Calculated properties

Cr$_2$InO$_6$Ta (R3, rhombohedral) / PBEsol / density of states N(E) averaged over approximately E$_F$ ± 0.2 eV 0.358 states/eV per atom / spin polarization near the Fermi level 68.38 %
C$_6$H$_4$BrNO (P2$_1$/c, monoclinic), at 2 GPa / rVV10 (remark: doubtful) / m$_e$* 3.71 m_e
CaCuSr$_4$ (P4/mmm, tetragonal) / PBEsol (remark: without LO-TO splitting) / highest-frequency Γ mode without LO–TO splitting 131 1/cm
calcium pyroselenite (C2/c, monoclinic) / OFR2 (remark: doubtful: it includes the strain energy of another functional's geometry) / formation energy -1.47 eV per atom
AgBi$_2$LaLi$_2$ (P$\bar{3}$m1, trigonal) / r2SCAN / lowest q = 0 optical phonon frequency ν$_{opt}$ (minus sign if imaginary) 30.56 1/cm
As$_4$Si$_3$ (P$\bar{4}$3m, cubic) / PBEsol / bulk modulus K 64 GPa
GaMnNi$_6$ (P4/mmm, tetragonal), -1.6% uniaxial strain along [001] / WC / density of states N(E) averaged over approximately E$_F$ ± 0.2 eV 0.905 states/eV per atom / spin polarization near the Fermi level -19.11 % / largest local spin magnetic moment μ$_{spin}$ 2.963 Bohr magnetons
GeRu (C2/m, monoclinic) / PBEsol / a-axis lattice constant 11.64 Å / unit cell dimension b 3.841 Å / lattice parameter c 5.543 Å / theoretical density 9.593 g/cm3 / mean nearest-neighbour distance 2.501 Å / interaxial angle β in the conventional cell 103.9 deg
As$_4$Ga$_2$Sr$_3$ (C2/c, monoclinic), +0.8% biaxial strain in the (100) plane / PBEsol / direction-averaged hole mass m$_h$ (harmonic mean) 0.198 m_e / strain energy per atom 0.861 meV per atom / average in-plane normal stress (+ tensile, − compressive) 0.737 GPa
scandium(III) oxide (Pbca, orthorhombic) / SevenNet-0 (machine-learned potential) / average volume per atom 11.7 A^3/atom [expt.: Sc2O3 (Ia-3): volume = 11.92 Å³/atom (diffraction)]
δ-AuSn (P6$_3$/mmc, hexagonal) / PBEsol / average volume per atom 22.5 A^3/atom [expt.: volume = 22.35 Å³/atom (diffraction)]
Cr$_2$NiO$_6$Sn (R3, rhombohedral), +0.75% biaxial strain in the (11-20) plane / SevenNet-l3i5 (machine-learned potential) / strain energy per atom 0.988 meV per atom / average in-plane normal stress (+ tensile, − compressive) 1.936 GPa
CoPd3Ni3 (R3m) / PBEsol / average volume per atom 12.4 A^3/atom
Mn2Al3Ga3 (C222) / LDA / net magnetic moment μ 0.42 μB/atom
Nb$_2$Ni (Fmmm, orthorhombic) / rVV10 / formation energy -0.11 eV per atom
ordered Mg$_{0.25}$Cd$_{0.75}$O (Pmmm, orthorhombic), +3% biaxial strain in the (001) plane / PET-OMat-S (machine-learned potential) / strain energy per atom 14.13 meV per atom / average in-plane normal stress (+ tensile, − compressive) 5.842 GPa
SeTe$_2$ (P6$_3$mc, hexagonal), +3% uniaxial strain along [0001] / HSE06+D3 / a-axis lattice constant 4.030 Å / lattice parameter c 13.19 Å / theoretical density 5.984 g/cm3 / mean nearest-neighbour distance 2.869 Å / d$_{min}$(Se–first shell) 2.815 Å / largest Se–ligand distance in the first coordination shell 2.815 Å
layered LiCrO2 (R-3m), spins ferromagnetic / PBEsol / formation energy -2.09 eV per atom
ordered SbGaSe$_{1.5}$Te$_{1.5}$ (P2/m, monoclinic) / r2SCAN+D3(BJ) / formation energy -0.23 eV per atom
ordered Ag$_2$GeS$_2$Te$_{0.5}$Se$_{0.5}$ (Cm, monoclinic), +2% biaxial strain in the (001) plane, other dimensions held / r2SCAN / direction-averaged hole mass m$_h$ (harmonic mean) 0.268 m_e / strain energy per atom 6.309 meV per atom / average in-plane normal stress (+ tensile, − compressive) 2.091 GPa
SSe$_7$Sn$_3$Ti (P3m1, trigonal), +1.5% biaxial strain in the (0001) plane / r2SCAN+D3(BJ) / calculated energy gap 0.36 eV
Mg3Hg2S4Se (I-4m2) / LDA / calculated energy gap 1.03 eV
F$_6$Rb$_3$Sb (R3, rhombohedral), +1% biaxial strain in the (0001) plane / HSE06 (remark: doubtful) / direction-averaged hole mass m$_h$ (harmonic mean) 6.663 m_e
OP$_8$Se$_{11}$ (P1, triclinic) / r2SCANh / calculated lowest direct bandgap 2.648 eV
ordered Zr$_{0.5}$Hf$_{0.5}$S$_{1.75}$Se$_{0.25}$ (Cm, monoclinic), at 4 GPa / MACE-MPA-0 (machine-learned potential) / average volume per atom 22.3 A^3/atom
GaAl4BP6 (Cm) / LDA / calculated lowest direct bandgap 1.053 eV
Se$_8$VW$_3$ (P$\bar{6}$m2, hexagonal) / r2SCAN+rVV10 / net magnetic moment μ 0.08 μB/atom
lithium orthoantimonate (I4/mmm, tetragonal), on the lattice of Li3UO4 / r2SCAN / direction-averaged hole mass m$_h$ (harmonic mean) 1.917 m_e
MoO$_6$TaTi (P$\bar{3}$1c, trigonal) / r2SCAN / m$_e$* 0.80 m_e
thortveitite (Sc2Si2O7) (C2/m), at 10 GPa / PBEsol / optical transition energy (median) 9.701 eV
Zr2TaS5Te (Cm) / HSE06+D3(BJ) / calculated energy gap 0.00 eV
CdS (P42/mnm) / PBEsol / a-axis lattice constant 7.098 Å / lattice parameter c 4.154 Å / theoretical density 4.586 g/cm3 / mean nearest-neighbour distance 2.500 Å [expt.: CdS (phase not stated): density = 4.82 g/cm³ (single crystal, hexagonal, class 6mm)]